Computed values

MoV4Ta (space group No. 216), Nb substitutional on vanadium, on 1 of 16 sublattice sites by DFT-PBE (remark: doubtful: it includes the strain energy of another functional's geometry) -> substitution energy 0.70 eV
ScGe2SbTe5 (space group P3m1), neutral Te vacancy (next to 3 Sc), 36-atom cell by rev-vdW-DF2 -> mean outward shift of the defect site's first shell of neighbours 0.115 Å, largest shift of a host atom 0.194 Å
Bi2SeS2 (space group No. 62) by DFT-PBEsol -> hole mass (harmonic mean over directions) 1.190 m_e, shear modulus (Hill average) 13.78 GPa, Young's modulus (Hill average) 36.86 GPa, highest zone-centre vibration of the computed cell 268.8 cm⁻¹, Poisson's ratio (Hill average) 0.338, longitudinal speed of sound in a polycrystal 2.760 km/s
cubic Laves phase Pd2Sr (space group No. 227), Co substitutional on Pd, on 1 of 16 sublattice sites by DFT-PBE -> density of states within about 0.4 eV of the Fermi level 0.566 states/eV per atom
InGaBAlP4 (space group No. 6) by DFT (r2SCAN) -> mean distance from Ga to its 4 nearest neighbours 2.364 Å, mean distance from B to its 4 nearest neighbours 2.100 Å
MnP-type nickel germanide by DFT-PBEsol -> lattice constant a 5.316 Å, lattice constant b 3.438 Å, lattice constant c 5.730 Å, density 8.330 g/cm³, mean distance to the nearest neighbour 2.322 Å, shortest distance between two atoms 2.322 Å; vs experiment: a = 5.4, b = 3.45, c = 5.85 Å (powder, X-ray diffraction, on the paper's own axes)
Sb2SeTe2 (space group No. 160), isolated sheet, 2-layer-thick film by DFT (LDA) -> computed band gap 0.33 eV; vs experiment: bulk Sb2SeTe2 (alloy, R-3m): band gap = 0.38 eV (4.2 K, infrared transmission)
ScCuSi (space group P-62m) by vdW-DF2 -> density of states within about 0.4 eV of the Fermi level 0.258 states/eV per atom
PbSnTe2, (110) film, about 10 Å thick ({100} on the underlying cubic axes), with Ge for the outermost Sn by HSE06@PBE -> ionization energy 4.64 eV
ordered TiNCl0.5Br0.5, neutral Ti monovacancy (site 2 of 2) in a sheet, 24-atom supercell by DFT-PBE -> height between the outermost atoms 5.463 Å, mean outward shift of the defect site's first shell of neighbours 0.085 Å, largest shift of a host atom 0.213 Å
ordered CsI0.25Br0.75 (space group No. 229) by AM05 -> mean electron mass 0.32 m_e
iron(II) selenide (FeSe) (space group No. 129) by DFT (LDA) (remark: doubtful) -> density of states within about 0.2 eV of the Fermi level 0.757 states/eV per atom, mean Fermi velocity 2.548 10⁵ m/s
ordered W0.5Mo0.5STe (space group No. 6), isolated sheet, 2-layer-thick film by PBE+D3(BJ) -> density of states within about 0.2 eV of the Fermi level 0.346 states/eV per atom
r-boron nitride (space group No. 160), isolated sheet, 2-layer-thick film by DFT-PBEsol -> hole mass (harmonic mean over directions) 1.273 m_e
AlCu5 (space group No. 10) by DFT-PBE -> lattice constant a 4.406 Å, lattice constant b 2.669 Å, lattice constant c 6.310 Å, density 7.718 g/cm³, mean distance to the nearest neighbour 2.564 Å, β of the conventional cell 92.06 °
ε-indium monoselenide (space group No. 187), isolated sheet, 1L by r2SCAN+rVV10 -> electron affinity 4.27 eV; vs experiment: InSe (layered, R3m): electron affinity = 4.45 eV (few layers)
GaIn2SbAs2(11-20) surface (space group No. 156), film thickness 6.6 Å by HSEsol -> computed band gap 0.89 eV
L21 AlCo2Cr(110) surface, film thickness 4.0 Å by WC -> density of states within about 0.2 eV of the Fermi level 1.107 states/eV per atom, largest spin moment on one atom 0.002 μB
AlScLa2O6(11-20) surface (space group No. 148), film thickness 5.6 Å by DFT-PBE -> ionization energy 5.70 eV
Cu4RbS3 (space group No. 123), neutral Rb monovacancy, 32-atom supercell by DFT-PBEsol (remark: doubtful) -> density of states within about 0.4 eV of the Fermi level 0.490 states/eV per atom
NbAs (space group I41md), (100) surface, 6.9 Å film by hybrid DFT (HSE06) -> work function 4.73 eV
ordered Mg2TiSi0.5Ge0.5O6 (space group No. 146) by SevenNet-l3i5+D3(BJ) (machine-learned potential) -> bulk modulus 181 GPa
Si3H, neutral Si monovacancy (site 2 of 3) in a sheet, 32-atom supercell, H-rich conditions by DFT-PBEsol (remark: doubtful) -> defect formation energy 2.80 eV
Ta2CS (space group No. 166) by DFT-PBEsol -> lattice constant a 3.233 Å, lattice constant c 17.86 Å, density 12.51 g/cm³, mean distance to the nearest neighbour 2.287 Å, shortest distance between two atoms 2.169 Å